At the PBEsol+DMFT level, a (11-20) slab of trigonal potassium chromium disulfide (P-3m1, #164) (3.6 Å film) shows a calculated bandgap energy of 0.00 eV. At the rev-vdW-DF2 level, monoclinic In2Ga4Te3SSe2 (Cm, #8) shows a calculated bandgap energy of 0.90 eV. According to r2SCAN meta-GGA, a (100) film of Hf4Ru3Ir (about 11 Å thick ({110} on the underlying cubic axes), with Fe for the outermost Ru) has a calculated bandgap energy of 0.00 eV. At the TM level, a (11-20) slab of trigonal BiGaTeO6 (P312, #149) (5.2 Å film) shows a calculated bandgap energy of 2.59 eV. Measurements on bulk BiGaTeO6 (P312) find a band gap of 3.49 eV (298 K, UV-vis diffuse reflectance). According to optPBE-vdW, tetragonal FePd4 (I4/m, #87) has a calculated bandgap energy of 0.00 eV. At the r2SCAN+SOC level, a (001) slab of monoclinic Ta5Mo2 (C2/m, #12) (21.5 Å film) shows a calculated bandgap energy of 0.00 eV. At the r2SCAN meta-GGA level, rhombohedral ScVO3 (R3c, #161) shows a calculated bandgap energy of 0.00 eV. At the PBEsol+DMFT level, the (001) surface of CoPd2 (Immm) (4.0 Å film) shows a calculated bandgap energy of 0.00 eV. According to r2SCAN-L, CsBrF6 (R-3m) has a calculated bandgap energy of 3.78 eV. According to HSE06@PBE, the (001) surface of rutile HfO2 (P42/mnm) (4.8 Å film) has a calculated bandgap energy of 4.11 eV. In the lab, bulk HfO2 (phase not stated) shows a band gap of 6.0 eV. According to HISS, a (101) slab of tetragonal SrB2C2 (I4/mcm, #140) (8.9 Å film) has a calculated bandgap energy of 1.42 eV. At the HSEsol level, a (001) slab of monoclinic Pt2Ni8Ga (C2/m, #12) (10.9 Å film) shows a calculated bandgap energy of 0.00 eV. At the PBEsol+DMFT level, a (001) slab of triclinic Pd8GaTe2 (P-1, #2) (12.7 Å film) shows a calculated bandgap energy of 0.00 eV. At the HSE06+D3(BJ) level, a sheet of rhombohedral AgSb2Te4 (R-3m, #166) (1 layer) shows a calculated bandgap energy of 0.00 eV. According to HSE12s, a (010) film of CaIr2B2 (about 9 Å thick, with Mg for the outermost Ca) has a calculated bandgap energy of 0.00 eV. At the r2SCAN meta-GGA level, hexagonal CoNi3 (P-6m2, #187) shows a calculated bandgap energy of 0.00 eV.